Computed values

K2IrBr2F4 [C2/m] by HSE06 -> theoretical direct band gap 1.81 eV
C16H20CuN14 [P-1] by HSE06 -> theoretical direct band gap 3.78 eV
GdBiTe3 [R3m] by HSE06 -> theoretical direct band gap 1.42 eV
Li4MnH6 [Im-3m] by HSE06 -> theoretical direct band gap 2.73 eV
Sr2TaN3 [Cmcm] by HSE06 -> theoretical direct band gap 1.79 eV, theoretical SOC-corrected band gap 1.79 eV, theoretical direct band gap with SOC 1.79 eV
La2SnS5 [Pbam] by GW (G0W0 from HSE06) -> theoretical direct band gap 1.02 eV, spectral weight of the quasiparticle peak at the VBM 0.76, CBM quasiparticle weight Z 0.80, theoretical SOC-corrected band gap 0.88 eV, theoretical direct band gap with SOC 1.02 eV
Ba2Ca(BO3)2 [R-3m] by r²SCAN -> theoretical direct band gap 5.03 eV
C7H3AgN2O2S [P2_1/c] by HSE06 -> theoretical direct band gap 3.03 eV, theoretical SOC-corrected band gap 2.98 eV
C4H14N3O12S2Tb [P-1] by HSE06 (remark: 4f levels left out) -> theoretical direct band gap 4.67 eV
Bi4(P2Se6)3 [P-1] by HSE06 -> theoretical direct band gap 2.15 eV, theoretical SOC-corrected band gap 1.61 eV, theoretical direct band gap with SOC 1.65 eV
Pr3BiO6 [R-3] by HSE06 (remark: 4f levels left out) -> theoretical direct band gap 3.85 eV
Li3AgU2Te6 [C2/m] by HSE06 -> theoretical direct band gap 1.35 eV
Tl3LaNd2Te6 [C2/m] by HSE06 (remark: 4f levels left out) -> theoretical direct band gap 1.93 eV, theoretical SOC-corrected band gap 0.97 eV, theoretical direct band gap with SOC 1.77 eV
Ca3BiTe [Cmce] by HSE06 -> theoretical direct band gap 0.75 eV, theoretical SOC-corrected band gap 0.56 eV, theoretical direct band gap with SOC 0.75 eV
post-perovskite MgGeO3 [Cmcm] by HSE06 -> theoretical direct band gap 4.75 eV, theoretical SOC-corrected band gap 4.73 eV [lab value: MgGeO3 (Pbca): optical gap = 5.68 eV (polycrystal, 295 K, diffuse reflectance)]
C12H11CuIN3O [P-1] by HSE06 -> theoretical direct band gap 2.82 eV, theoretical SOC-corrected band gap 2.77 eV, theoretical direct band gap with SOC 2.77 eV